DFT (PBE) gives rubidium vanadium fluoride (RbVF6) (space group R-3m) a density ρ of 3.02 g/cm3, a decomposition energy (negative if stable) of -172 meV/atom and a cohesive energy Ec of 4.52 eV/atom.
r2SCAN+rVV10 gives VI2 (space group Pnma) a density ρ of 5.35 g/cm3 and a cohesive energy Ec of 3.43 eV/atom. As measured, VI2 (CdI2 type, P-3m1) has a density of 5 g/cm³ (293 K, pyknometry). As measured, VI2 (P-3m1) has a cohesive energy of 3.4 eV per atom (heats of formation).
r2SCAN meta-GGA gives Cs2Ce(PO4)2 (space group P-3) a density ρ of 3.74 g/cm3 and a cohesive energy Ec of 5.46 eV/atom.
DFT (PBE) gives PrScO3 (space group Pnma) (remark: 4f moments left out) a net spin moment of 0.0 Bohr magnetons per atom.
DFT (PBE) predicts that lithium manganese fluoride (LiMn2F6) (space group P4_2/mnm) has a density ρ of 3.57 g/cm3, a decomposition energy (negative if stable) of -4 meV/atom, a cohesive energy Ec of 4.35 eV/atom and a D(EF) of 0.22 per eV per atom.
r2SCAN+rVV10 gives Y(OH)3 (space group R3c) a calculated electronic band gap of 5.0 eV.
r2SCAN meta-GGA predicts that Na3SbO4 (space group P2/c) has a ΔHf of -1.8 eV/atom. In the lab, Na3SbO4 (phase not stated) shows a formation enthalpy of -352 kcal/mol, or -1.91 eV/atom (298 K).
r2SCAN meta-GGA gives K4PdSn4 (space group F-43m) a volume of 32 A^3/atom.
r2SCAN meta-GGA gives iridium sulfide (IrS2) (space group Pnma) a density ρ of 8.12 g/cm3, a decomposition energy (negative if stable) of 91 meV/atom, a cohesive energy Ec of 4.77 eV/atom and a D(EF) of 0.59 per eV per atom. In the lab, IrS2 (orthorhombic, Pnma) shows a density of 8.43 g/cm³.
r2SCAN meta-GGA predicts that zinc cobalt selenide (ZnCoSe2) (space group R3m) has a ΔHf of -0.6 eV/atom.
HSE06 hybrid DFT predicts that cadmium zinc telluride (CdZn3Te4) (space group P-43m) has a volume of 31 A^3/atom.
HSE06 hybrid DFT gives Cs2TeI6 (space group Fm-3m) a calculated electronic band gap of 1.8 eV. Experiment gives it an optical gap of 1.59 eV (UV-vis reflectance).
r2SCAN+rVV10 gives nickel manganese selenide (NiMn2Se3) (space group P6_3/mcm) (remark: the magnetic order is undecided) a highest magnetic moment on any atom of 4.30 Bohr magnetons.
r2SCAN meta-GGA gives cesium tantalum oxide (Cs3TaO4) (space group I-42m) a ΔHf of -2.4 eV/atom.
r2SCAN+U gives Li2FeO3 (space group Fdd2) a calculated lowest direct bandgap of 0.94 eV.
r2SCAN+U gives Li2MnSiO4 (space group Pc) a calculated electronic band gap of 3.8 eV.
r2SCAN+U+rVV10 predicts that cubic NiO has a density ρ of 6.84 g/cm3 and a decomposition energy (negative if stable) of -157 meV/atom. Experiment gives NiO (Fm-3m) a density of 6.67 g/cm³ (bunsenite).
the free ion's multiplets gives Eu(OH)2Cl (space group P2_1/m) an effective paramagnetic moment μ_eff of the isolated f-electron ion at 300 K of 3.1 Bohr magnetons.
r2SCAN meta-GGA predicts that lead palladium fluoride (PbPdF4) (space group I4/mcm) has a ΔHf of -2.0 eV/atom.
r2SCAN meta-GGA gives potassium niobium chloride (KNbCl3) (space group P6_3/mmc) a ΔHf of -1.7 eV/atom.
r2SCAN meta-GGA gives manganese cobalt antimonide (Mn2CoSb2) (space group Ibam) a volume of 19 A^3/atom.
DFT (PBE) gives LuB2C (space group Pbam) a density ρ of 8.53 g/cm3, a decomposition energy (negative if stable) of -18 meV/atom, a cohesive energy Ec of 6.67 eV/atom and a D(EF) of 0.20 per eV per atom.
r2SCAN+rVV10 gives YCoGeH2 (space group P-6m2) a net spin moment of 0.0 Bohr magnetons per atom.
r2SCAN meta-GGA gives tungsten iridium boride (W2IrB6) (space group R-3m) a density ρ of 12.22 g/cm3, a cohesive energy Ec of 6.97 eV/atom and a D(EF) of 0.33 per eV per atom.